crystal, symmetry, system, theory, remark, result, experiment
HgInF₅, Cmcm, -, DFT-LDA, doubtful, hole eff. mass (directional harmonic avg.) 2.735 m0, -
K₂CaSn₂S₄, C2/m, +2.4% biaxial strain in the (100) plane, r2SCAN meta-GGA, -, computed energy band gap 1.36 eV, -
Hf₂Ge, I4/mcm, -1% uniaxial strain along [110], HSE06 hybrid DFT, -, lowest zone-centre optic mode frequency (negative when imaginary) 81.30 cm-1, -
Ti₃Mn₂Fe, P4/mmm, +1.5% biaxial strain in the (001) plane, r2SCAN meta-GGA, doubtful, lowest zone-centre optic mode frequency (negative when imaginary) -32.66 cm-1, -
WMoO₆, R3m, at 2 GPa, DFT (PBEsol), -, lowest zone-centre optic mode frequency (negative when imaginary) -60.32 cm-1, -
Cu₂CdSnS₂Te₂, Fmm2, -, DFT (PBEsol), -, polycrystalline transverse sound velocity 1.915 km/s; elastic-constant Debye temperature T_D 219.7 K, -
orthorhombic silicon disulfide, -, +1.8% shear strain between [100] and [010], HSE06+D3(BJ), -, computed E_g^dir 4.264 eV, -
LaSr2Ca3, P4/mmm, -, PET-MAD-S 1.6 (machine-learned potential), -, lowest zone-centre optic mode frequency (negative when imaginary) 43.99 cm-1, -
LaCo, Cmcm, -, r2SCAN meta-GGA, -, net spin moment 0.26 μ_B/atom, -
La₂GaGe, Fm3̄m, -, DFT (PBEsol), without LO-TO splitting, highest optical phonon frequency at Γ 141 cm-1, -
BaSrAuBi, F4̄3m, -, DFT-LDA, -, hole eff. mass (directional harmonic avg.) 0.228 m0, -
Zn₄HgTe₅, R3m, -, MACE-MPA-0 (machine-learned potential), -, G_H 18.47 GPa; modulus of elasticity (Hill average) 48.44 GPa; elastic stiffness coefficient c11 71.71 GPa; elastic stiffness coefficient c12 30.55 GPa; elastic stiffness coefficient c13 25.09 GPa; elastic stiffness coefficient c33 80.17 GPa, -
Mg₂PtO₄, Cmmm, -, MACE-MPA-0 (machine-learned potential), -, atomic volume 11.5 Å³ per atom, -
Zn₂SnGeP₄, I4̄, -, DFT (PBEsol), without LO-TO splitting, highest optical phonon frequency at Γ 367 cm-1, -
AuGaTe₂, I4̄2d, -, BEEF-vdW, -, elastic stiffness coefficient c44 22.94 GPa; Poisson's ratio (Hill) 0.320; polycrystalline longitudinal sound velocity 3.090 km/s; polycrystalline transverse sound velocity 1.589 km/s; elastic-constant Debye temperature T_D 166.9 K, -
Ag₂Te (silver telluride), P2₁2₁2₁, -, DFT (PBEsol), -, atomic volume 22.1 Å³ per atom, Ag2Te (P21/c): volume = 22.61 Å³/atom (diffraction)